DFT results

## trigonal Na6Te5O [P31m]
MACE-MPA-0 (machine-learned potential) results
bulk modulus B0: 20 GPa

## monoclinic magnesium cadmium tin oxide Mg2CdSnO4 [Pm]
SevenNet-0+D3(BJ) (machine-learned potential) results
bulk modulus B0: 97 GPa

## monoclinic copper cobalt aluminum oxide CuCo2AlO4 [C2/m]
PET-OMAD-S (machine-learned potential) results
bulk modulus B0: 189 GPa

## Ge3Si11 [R3m]
GFN1-xTB (tight binding) results
bulk modulus B0: 81 GPa

## InGaAsBi [Pmm2]
PET-OMAD-S (machine-learned potential) results
bulk modulus B0: 45 GPa

## tetragonal Ce-Rh-Zn-In compound CeRhZn2In3 [P-4m2]
MACE-MPA-0 (machine-learned potential) results
bulk modulus B0: 68 GPa

## CdIn2S4 [I-4]
DFT (r2SCAN) results
bulk modulus B0: 32 GPa
expt.: CdIn2S4 (Fd-3m): bulk modulus = 78 GPa (powder, high-pressure X-ray diffraction)

## cubic Ru-Co compound RuCo3 [Pm-3m]
DFT (PBE) results
bulk modulus B0: 211 GPa

## monoclinic Ni-Pd-Sn compound Ni3Pd3Sn2 [Pm]
PET-OMat-S (machine-learned potential) results
bulk modulus B0: 154 GPa

## trigonal TiWCN [P3]
PET-OMat-S (machine-learned potential) results
bulk modulus B0: 253 GPa

## rhombohedral zirconium tantalum silicide ZrTaSi2 [R-3m]
DFT (PBE) results
bulk modulus B0: 135 GPa

## rhombohedral scandium gallium nitride ScGaN2 [R-3m]
PET-OMAD-S+D3(BJ) (machine-learned potential) results
bulk modulus B0: 224 GPa

## cubic MnZrF6 [Fm-3m]
MACE-MPA-0 (machine-learned potential) results
bulk modulus B0: 82 GPa

## orthorhombic Cu3SSe2 [Cmcm]
DFT (PBE) results
bulk modulus B0: 71 GPa

## cubic calcium zinc rhodium oxide CaZnRh4O8 [F-43m]
MACE-MPA-0 (machine-learned potential) results
bulk modulus B0: 150 GPa

## hexagonal La-Rh compound LaRh5 [P6/mmm]
PET-OMat-S (machine-learned potential) results
bulk modulus B0: 160 GPa

## cubic Sn8Ge7C [F-43m]
DFT (PBEsol) results
bulk modulus B0: 49 GPa

## NaMoO3 [Pm-3m]
DFT (LDA) results
bulk modulus B0: 224 GPa

## monoclinic Ge7C [C2/m]
PET-OMAD-S (machine-learned potential) results
bulk modulus B0: 78 GPa

## tetragonal MgScSe2I [I-4m2]
PET-OMAD-S (machine-learned potential) results
bulk modulus B0: 42 GPa

## SnSi3C4 [Pmm2]
GFN1-xTB (tight binding) results
bulk modulus B0: 193 GPa

## cubic Nb-Mo compound NbMo [Pm-3m], keeping the WMo lattice
DFT (PBE) results
bulk modulus B0: 266 GPa

## hexagonal bismuth gallium oxide BiGaO3 [P63/mmc]
DFT (PBEsol) results
bulk modulus B0: 156 GPa

## trigonal SnGe3Si8 [P3m1]
MACE-MPA-0 (machine-learned potential) results
bulk modulus B0: 75 GPa

## monoclinic bismuth antimonide Bi3Sb [Pm]
PET-OMat-S (machine-learned potential) results
bulk modulus B0: 48 GPa

## monoclinic aluminum copper indium oxide AlCu2InO4 [P2/m]
MACE-MPA-0 (machine-learned potential) results
bulk modulus B0: 139 GPa

## monoclinic Si2CO6 [C2]
MACE-MPA-0 (machine-learned potential) results
bulk modulus B0: 90 GPa

## hexagonal Ga2TeSe [P-6m2]
PBE+D3(BJ) results
bulk modulus B0: 30 GPa

## hexagonal Fe-Ni compound Fe5Ni [P-6m2]
PET-OMat-S (machine-learned potential) results
bulk modulus B0: 131 GPa

## rock-salt ScN [Fm-3m]
DFT (PBE) results
bulk modulus B0: 202 GPa
expt.: bulk modulus = 221 GPa (powder, synchrotron XRD in a diamond anvil cell to 53.9 GPa)

## Na8SeS3 [Pm-3m]
PET-OMat-S (machine-learned potential) results
bulk modulus B0: 23 GPa

## γ′-Fe4C [Pm-3m]
PET-OMat-S (machine-learned potential) results
bulk modulus B0: 200 GPa